r2SCAN+rVV10 with HSE06 band edges gives antisite Se on the Bi sublattice (SeBi) in tetradymite-type Bi2TeSe2 (in the growth limit that most favours this defect) a formation energy with Fermi level in mid gap of 1.31 eV. r2SCAN with HSE06 band edges gives vanadium on the Cu site in Cu1 O1 Sb1 Se2 Sr1 (space group P21/m) (remark: further charges may be stable) a transition level above valence band (+4/+3) of 0.05 eV, a transition level below conduction band (+4/+3) of 1.82 eV, a transition level above valence band (+3/+2) of 0.28 eV, a transition level below conduction band (+3/+2) of 1.59 eV, a transition level above valence band (+2/+1) of 1.13 eV and a transition level below conduction band (+2/+1) of 0.74 eV. r2SCAN gives a neutral O vacancy in ferroelectric LiTaO3 (space group R3c) (O-rich) a unrelaxed formation energy of 7.08 eV and a change of net moment of 0.0 μB. PBE0 predicts that Li on Zn's site next to Sn on In's site in InGaZnO4 (space group P2/m) (an ordered alloy) has a transition level above valence band (+2/+1) of 0.48 eV and a transition level above valence band (+1/0) of 0.58 eV. HSE06 predicts that Mg on the Sc site (MgSc) in In1 Sc1 Te3 (space group Cmc21) has a transition level above valence band (0/-1) of 0.03 eV and a transition level below conduction band (0/-1) of 1.13 eV. r2SCAN gives the (011) surface of NbPd2 (space group Immm) (ending in Pd over Nb) a tensile surface stress averaged over directions of 3.3 N/m. r2SCAN+rVV10 with HSE06 band edges predicts that an Al vacancy (VAl) in Al2 As3 In1 (space group Cc) (position 4a, x/a = 0.0, y/b = 0.25, z/c = 0.5) (remark: further charges may be stable) has a transition level above valence band (+1/-3) of 1.00 eV and a transition level below conduction band (+1/-3) of 1.04 eV. r2SCAN+rVV10 predicts that I6 Pu1 Rb2 (space group P-1) has a net moment of 0.00 μB/atom. r2SCAN predicts that the N–H complex (N_O–H_i) in α-quartz SiO2 (remark: N_O–H_i(-2) is lower with its parts further apart) has a metastable transition level above valence band (-1/-2) of 5.45 eV. r2SCAN+U gives the (10-12) surface of FePtSbO6 (space group P-31c) (ending in 2 O over 2 O and PtSb) a surface energy of 1.22 J/m2. r2SCAN with HSE06 band edges gives Sm on the Na site (SmNa) in Cu1 H3 Na2 (space group Cmce) (Wyckoff position 8f (0, 0.05, 0.15)) a zero phonon line (electron capture at charge +2) of 1.86 eV, a relaxation energy (electron capture at charge +2) of 0.71 eV, a mean phonon energy (electron capture at charge +2) of 52 meV, a classical barrier to nonradiative capture (electron capture at charge +2) of 0.47 eV, an emission peak if radiative (electron capture at charge +2) of 1.15 eV and an emission width at 300 K (electron capture at charge +2) of 0.52 eV. HSE06 gives a (11-20)-oriented surface of rhabdophane-type NdPO4 (outermost layer a half-occupied layer of O, subsurface a half-occupied layer of O, a half-occupied layer of Nd2P2, a half-occupied layer of O, 2 O, a half-occupied layer of O and NdP, from the bulk band edges) (remark: 4f levels left out) an electron affinity of 1.60 eV. r2SCAN+U gives NiNb2O6 (space group P42/mnm) a volume of 11.3 Å³/atom. Experiment gives NiNb2O6 (Pbcn) a volume of 11.16 Å³/atom (diffraction). r2SCAN gives a (001)-oriented surface of Ni1 Si1 Zr1 (space group Pnma) (outermost layer Zr, subsurface Si) a surface energy of 2.65 J/m2. r2SCAN predicts that a (102)-oriented surface of Bi2 Cl1 Er1 O4 (space group P4/mmm) (outermost layer O, subsurface O and Bi) has an outer atoms move out from slab middle (O) of -0.24 Å. r2SCAN predicts that a (10-10)-oriented surface of D019 Ti3Al (outermost layer 2 Ti, subsurface TiAl) has a tensile surface stress averaged over directions of 1.6 N/m.